Calculated properties

BaAgBi [Pmmn, No. 59] by r2SCAN+rVV10 → mean atomic volume 33.0 A^3/atom [lab value: BaAgBi (P63/mmc): volume = 32.17 Å³/atom (293 K, diffraction)]
CuBe₂O₂F [Cmc2₁, No. 36] by r2SCAN meta-GGA → ion-clamped dielectric constant (r²SCAN) 3.66
Fe₃Al (triiron aluminide) [Fm3̄m, No. 225] by r2SCAN meta-GGA → mean atomic volume 12.1 A^3/atom
α-TiPt by r2SCAN meta-GGA → mean atomic volume 15.4 A^3/atom [lab value: TiPt (Pm-3m): volume = 16.26 Å³/atom (diffraction)]
EuZnAsF [P4/nmm] by r2SCAN meta-GGA → net magnetization 0.00 μB/atom
BaCuN(110) surface [Cmcm, No. 63] by r2SCAN+rVV10 → specific surface energy 0.52 J m-2
NaTeF5 [Cm], gap: HSE06, wavelength: 589, thickness: 500 by r2SCAN with independent particles and HSE06's gap, at 589 nm → refractive index at 589 nm (for photon energies below the direct gap) 1.53, refractive-index anisotropy Δn at 589 nm (when below the direct energy gap) 0.105
pyrochlore-type lanthanum zirconate by r2SCAN, quasi-harmonic to first order → average linear CTE at 300 K (r2SCAN) 9.7 ppm/K, mean linear CTE (300–1000 K, r2SCAN) 10.8 ppm/K, thermodynamic Gruneisen parameter γth at T = 300 K from the r2SCAN meta-GGA 2.08 [lab value: linear thermal expansion coefficient = 9 10⁻⁶/K (pyrochlore, approximate value)]
Rb₄H₃Cl [Im3̄m, No. 229] by r2SCAN+rVV10 → mean atomic volume 25.1 A^3/atom
ballistically displaced Cd in GaAs subjected to −2% strain by PBEsol Born-Oppenheimer dynamics → threshold displacement energy 6.71 eV
Si: silicon with 1 F and 1 Sn added, and 3 Si removed, in charge state −1, structure 0fb95c by r2SCAN meta-GGA → energy relative to the starting structure -1.75 eV
spinel cadmium indate by r2SCAN+rVV10 → mean atomic volume 13.8 A^3/atom [lab value: volume = 13.75 Å³/atom (diffraction)]
LuNiSi3 [I4mm] by r2SCAN meta-GGA → net magnetization 0.00 μB/atom
CaPb₂F₆ [P3̄, No. 147] by r2SCAN+rVV10 → mean atomic volume 14.7 A^3/atom
Ca2SmNi2 [C2/m] by DFT (PBEsol) (remark: 4f moments left out) → net magnetization 0.00 μB/atom
CdBr₂ (cadmium bromide) [R3̄m, No. 166] by r2SCAN+D4 → formation enthalpy -1.06 eV/atom [lab value: CdBr2 (hexagonal): formation enthalpy = -316.2 kJ/mol, or -1.092 eV/atom (298 K)]
ZrN on 1.8 nm HfO2 and 0.7 nm SiO2, cap plane with 1 Zr, oxygen plane with 2 N, contact plane with 4 Hf, second plane with 2 C by LDA → transistor threshold voltage VTH -0.00689 V, effective work function 4.20 eV, work of separation 6.52 J m-2
Pa₃Ta(111) surface [Pm3̄m, No. 221] by DFT (PBE) → workfunction 3.50 eV
Ba2ThC6 [C2/c] by r2SCAN+rVV10 → mean atomic volume 19.6 A^3/atom
Al2O3: α-Al2O3 with 1 C, 1 N and 1 O added, and 2 Al removed, in charge state −1, structure dc9c19 by r2SCAN meta-GGA → energy relative to the starting structure -0.48 eV
MgMnCu₂As₂ [P4mm, No. 99] by r2SCAN meta-GGA → mean atomic volume 15.9 A^3/atom
CuAlS₂ (copper aluminum disulfide) [Pmc2₁, No. 26] by r2SCAN meta-GGA → volumetric mass density 3.50 g cm⁻³, ΔE vs. competing phases 13 meV per atom, atomization energy per atom 4.31 eV/atom [lab value: CuAlS2 (chalcopyrite, I-42d): density = 3.47 g/cm³]
ZrSn₅S₁₂ [P2/m, No. 10] by HSE06+D3 → theoretical band gap 1.41 eV
RbAcMo₂O₈ [I4̄, No. 82] by DFT (PBEsol) → net magnetization 0.00 μB/atom